How well do first-principles methods describe zinc-blende CuI?

### Highest zone-center phonon (calculated without LO-TO splitting)
| source | value | notes |
|---|---|---|
| experiment | 126 cm⁻¹ | 300 K, inelastic neutron scattering |
| PET-MAD-S 1.6 (machine-learned potential) | 134.6 cm⁻¹ | calculated |
| PET-OMAD-S (machine-learned potential) | 143.6 cm⁻¹ | calculated |
| PET-OMAD, harmonic, on a structure that the potential relaxed and DFT didn't | 144 cm⁻¹ | calculated |
| r2SCAN | 129.8 cm⁻¹ | calculated |
| PET-MAD, harmonic, on a structure that the potential relaxed and DFT didn't | 135 cm⁻¹ | calculated |
| PBE | 122 cm⁻¹ | calculated |
| rev-vdW-DF2 | 130 cm⁻¹ | calculated |
| revPBE | 109 cm⁻¹ | calculated |
| PBEsol+D3(BJ) | 162 cm⁻¹ | calculated |
| PBE0 | 123 cm⁻¹ | calculated |
| PBEsol | 145.5 cm⁻¹ | calculated |
| LDA | 155.8 cm⁻¹ | calculated |
| BEEF-vdW | 107 cm⁻¹ | calculated |
| HSE06 | 122 cm⁻¹ | calculated |

### Thermal expansion at 300 K
| source | value | notes |
|---|---|---|
| experiment | 19.2 10⁻⁶/K | - |
| PBEsol | 13.28 10⁻⁶/K | calculated |
| LDA | 11.51 10⁻⁶/K | calculated |
| PET-OMAD-S (machine-learned potential) | 13.03 10⁻⁶/K | calculated |

### C12
| source | value | notes |
|---|---|---|
| experiment | 30.7 GPa | sphalerite |
| WC | 48.07 GPa | calculated |
| r²SCAN+D4 | 40.1 GPa | calculated |
| rSCAN | 37.09 GPa | calculated |
| PBE | 32.86 GPa | calculated |
| HSE06 | 31 GPa | calculated |
| MS2 | 37.9 GPa | calculated |
| PBE0 | 31.6 GPa | calculated |
| vdW-DF | 28.36 GPa | calculated |
| SCAN | 36.9 GPa | calculated |
| PBEsol | 42.93 GPa | calculated |
| HSEsol | 37.6 GPa | calculated |
| r2SCAN | 37.7 GPa | calculated |
| vdW-DF2 | 26.1 GPa | calculated |
| LDA | 49.3 GPa | calculated |

### Cohesive energy
| source | value | notes |
|---|---|---|
| experiment | 123 kcal/mol, or 2.67 eV per atom | - |
| experiment | 2.65 eV per atom | - |
| experiment | 124.6 kcal/mol, or 2.702 eV per atom | 298 K |
| experiment | 2.66 eV per atom | heats of formation |
| r2SCAN | 2.77 eV/atom | calculated |
| r²SCAN+rVV10 | 2.96 eV/atom | calculated |
| RPA, on the r²SCAN+rVV10 structure | 2.53 eV/atom | calculated |
| diffusion Monte Carlo on cohesion (with LDA's fixed nodes) | 2.52 eV/atom | calculated |
| diffusion Monte Carlo, on the r²SCAN+rVV10 structure | 2.63 eV/atom | calculated |
| the RPA on formation and cohesion (on r²SCAN's orbitals) | 2.54 eV/atom | calculated |
| AFQMC | 2.856 eV/atom | calculated |
| AFQMC, on the r²SCAN+rVV10 structure | 2.84 eV/atom | calculated |
| AFQMC on cohesion (with the RPA's size correction) | 2.85 eV/atom | calculated |

### Formation energy
| source | value | notes |
|---|---|---|
| experiment | -67.8 kJ/mol, or -0.351 eV/atom | formation enthalpy, 298.15 K |
| r²SCANh | -0.296 eV/atom | calculated |
| r²SCAN+rVV10, corrected for spin-orbit coupling | -0.152 eV/atom | calculated |
| rVV10 | -0.121 eV/atom | calculated |
| r2SCAN | -0.192 eV/atom | calculated |
| LDA | -0.327 eV/atom | calculated |
| OFR2 | -0.147 eV/atom | calculated |
| HSE06 | -0.384 eV/atom | calculated |
| r²SCAN-L | -0.154 eV/atom | calculated |
| PBEsol | -0.275 eV/atom | calculated |
| PBE0 | -0.394 eV/atom | calculated |
| vdW-DF3-opt2 | -0.131 eV/atom | calculated |
| SevenNet-l3i5 (machine-learned potential) | -0.247 eV/atom | calculated |
| PBE | -0.145 eV/atom | calculated |
| rev-vdW-DF2 | -0.133 eV/atom | calculated |

### Longitudinal speed of sound
| source | value | notes |
|---|---|---|
| experiment | 2.797 km/s | zincblende, single crystal, 300 K, Hill average of single-crystal constants, ultrasonic pulse |
| PET-OMAD-S (machine-learned potential) | 3.397 km/s | calculated |
| LDA | 3.599 km/s | calculated |
| LAK | 3.26 km/s | calculated |
| revPBE | 3.1 km/s | calculated |
| OFR2 | 3.39 km/s | calculated |
| PBEsol | 3.441 km/s | calculated |
| GFN1-xTB (tight binding) | 3.772 km/s | calculated |
| MS2 | 3.33 km/s | calculated |
| r2SCAN | 3.36 km/s | calculated |
| PBE | 3.227 km/s | calculated |
| r²SCAN+D4 | 3.38 km/s | calculated |
| PET-OMat-S (machine-learned potential) | 3.155 km/s | calculated |
| PW91 | 3.249 km/s | calculated |
| vdW-DF3-opt2 | 3.29 km/s | calculated |